DFT results

Compound	Space group	Case	measured	Functional	Remark	Result
AgBiSeS	P2/m	-	-	PBEsol	-	density 7.865 g/cc; mean nearest-neighbor separation 2.773 Å; mean interatomic distance between selenium and its 6 nearest neighbouring atoms 2.832 Å; mean interatomic distance between sulfur and its 6 nearest neighbouring atoms 2.828 Å
Cu4Zn	I4/m	(110) face, 12.3-Å-thick slab	-	rSCAN	-	DOS within ~0.2 eV of EF 0.302 states/eV per atom
La3Pb7	Cmmm	(010) face, 13.0-Å-thick slab	-	PBEsol	-	work function Φ 3.3 eV
beta-V2O5	P21/m	freestanding sheet, 2 layers thick	bulk V2O5 (Pmmn): smallest direct gap 2.3 eV (powder, diffuse reflectance)	PBE+D3(BJ)	-	computed minimum direct band gap 1.796 eV
WTiSe2Te2	P-6m2	S substituting for Te, 1 in 8	-	optB88-vdW	doubtful: it includes the strain energy of another functional's geometry	substitutional energy -1.6 eV
tetradymite (Bi2Te2S)	-	-	-	PBEsol	doubtful: the gap is so narrow that the bands may be inverted	directional harmonic mean hole mass ⟨1/mh*⟩⁻¹ 0.149 m_0
HfCoSi	Imm2	neutral vacancy on the Hf sublattice, biaxially strained by -0.75% in the (110) plane (ordered-cell indices), supercell of 24 atoms, chemical potentials of the pure elements	-	PBEsol	doubtful	E_form 1.6 eV
LaYS3	P3m1	(11-20) face, 4.5-Å-thick slab	-	MACE-MPA-0 (machine-learned potential)	-	surface energy per unit area 0.5 J/m²
Hf4TiC2N3	Cm	neutral Ti-on-Hf antisite (site 3 of 4), 30-site supercell	-	r²SCAN	-	DOS within ~0.4 eV of EF 0.235 states/eV per atom
CSi3	P3m1	-	-	PBEsol	doubtful	DOS within ~0.4 eV of EF 0.154 states/eV per atom
AlBN2	R3m	(11-20) face, 5.7-Å-thick slab	-	PBE	-	surface energy per unit area 0.6 J/m²
SiGe5N8	R-3m	-	-	PBEsol+D3	-	conduction-band effective mass 0.38 m_0